1. ordered Cd0.5Zn0.5S, slab model of the (11-20) surface, slab thickness of about 8 Å, indexed in the ordered cell, S atoms nearest the surface replaced with Se: DFT-PBE calculated minimum vertical band gap 2.163 eV
2. tetragonal Al8Cu2RuCo [No. 139]: DFT-PBEsol cell volume per atom 16 A^3/atom
3. monteponite (CdO): DFT-PBE cell volume per atom 14 A^3/atom; vs observed: volume 12.95 Å³/atom (diffraction)
4. orthorhombic AlBN2 [No. 26], neutral H at an interstitial site, 64 atoms/cell: DFT-PBEsol total spin magnetic moment of the cell 1 μ_B, maximum site-projected spin moment 0.128 μ_B
5. rhombohedral MoS2, 2D form, 3 monolayers: optB86b-vdW reciprocal of the direction-averaged inverse hole effective mass 0.759 m_e
6. (110)-oriented chalcopyrite GaAgS2 surface, 10.2 Å thick film: PBE+D3(BJ) VBM depth below vacuum 6.0 eV
7. Ta2NbC3 [C2/m]: r2SCAN+rVV10 (remark: doubtful: it includes the strain energy of another functional's geometry) formation energy from the elements -0.7 eV atom⁻¹
8. monoclinic In4As2NSb [No. 6]: PET-MAD-S 1.6 (machine-learned potential) cell volume per atom 26 A^3/atom
9. Fe2CoNi [P4/mmm], (110) surface, 4.0 Å film: BLYP (remark: doubtful: the cells may differ in a second way, such as a distortion that only some of them made, so their differences needn't come from the stated change) D(E) averaged from about 0.2 eV below to about 0.2 eV above E_F 0.795 states/eV per atom, spin polarization P close to the Fermi level -59.55 %, maximum site-projected spin moment 2.903 μ_B
10. hexagonal Zn2CdO3 [No. 186], P dopant on an O site (next to 3 Cd and 1 Zn), substitution level 1/18: DFT (r2SCAN) a 3.337 angstrom, c-axis lattice parameter 16.93 angstrom, average distance from the impurity site to the 4 nearest atoms 2.408 angstrom, relative change in volume per atom 2.417 %
11. (100)-oriented orthorhombic Si2CN4 surface [No. 41], 11.0 Å thick film: DFT (LDA) calculated bandgap 3.6 eV
12. (11-20)-oriented hexagonal CdCaAsBr surface [No. 187], 4.8 Å thick film: hybrid DFT (HSE06) conduction band minimum below the vacuum level 2.6 eV